With PBEsol+DMFT at 600 K, we obtain for orthorhombic vanadium(III) phosphate (#63) (double counting: following, bands: pbesol, kelvin: 600) a share of one kind of magnetic ion in the states at the poorer edge of the gap by DMFT of 88 %.

Calculations on InTe2 (#12) with r2SCAN+rVV10 yield a formation energy of -0.25 eV/atom.

Calculations on LiTi2VN4 (#166) with DFT (r2SCAN) yield a net magnetic moment of 0.00 μB/atom.

With HSE06, with r2SCAN's spin-orbit correction, we obtain for CdZnS2 (#26) a theoretical band gap in the cell of 2.59 eV.

Calculations on HgGa2S2 (#58) with PET-MAD, harmonic, on a structure that the potential relaxed and DFT didn't yield a lowest optical phonon at Γ (negative if imaginary) by a learned potential of 35 cm⁻¹, a highest phonon at Γ without the LO shift by a learned potential of 348 cm⁻¹, a lowest phonon among the waves that double the cell (negative if imaginary) by a learned potential of 19 cm⁻¹, a most imaginary phonon (negative, or 0 if there is none) by a learned potential of 0 cm⁻¹, a top of the phonon spectrum by a learned potential of 348 cm⁻¹ and a mean phonon frequency by a learned potential of 181 cm⁻¹.

With r2SCAN+rVV10, we obtain for Tl2Hg3Cd5Te9 (#8) a formation energy of -0.36 eV/atom.

Calculations on HoPdAs (#62) with DFT (r2SCAN) (remark: 4f levels left out) yield a theoretical band gap of 0.00 eV.

Calculations on Ni3CoO4 (#166) with hybrid DFT (HSE06) yield a theoretical least direct gap of 4.11 eV and an energy above competing phases of 11 meV/atom.

With hybrid DFT (HSE06), we obtain for Sc3In3N2O2F20 (#2) a theoretical band gap of 4.65 eV.

With DFT (r2SCAN), we obtain for CaNdNi6 (#123) (remark: 4f moments left out; the magnetic order is undecided) a largest atomic moment of 0.50 μB, a magnetisation of 0.00 T, a size of the spin polarisation at Fermi level of 0.00 % and a lead of parallel spins over the best other order of -2 meV per magnetic atom.

Calculations on KLiLa5MoTc4O18 (#4) with hybrid DFT (HSE06) yield a volume of 12.6 Å³/atom.

Calculations on CuO (cupric oxide) (#66) with hybrid DFT (HSE06) yield a volume of 9.8 Å³/atom. As measured, CuO (C2/c) has a volume of 10.11 Å³/atom (diffraction).

Calculations on Sc4MoN4 (#129) with DFT (r2SCAN) (remark: the magnetic order is undecided) yield a net magnetic moment of 0.03 μB/atom.

Calculations on the (10-11) surface of Hf4VC3As2 (P-3m1) with DFT (PBEsol) yield a work function of 3.99 eV.

Calculations on Fe3AlO6 (#33) with r2SCAN+U yield a density of 4.71 g/cm³ and an energy above competing phases of 39 meV/atom.

With hybrid DFT (HSE06), we obtain for CrTcO4 (#109) a theoretical band gap of 0.34 eV.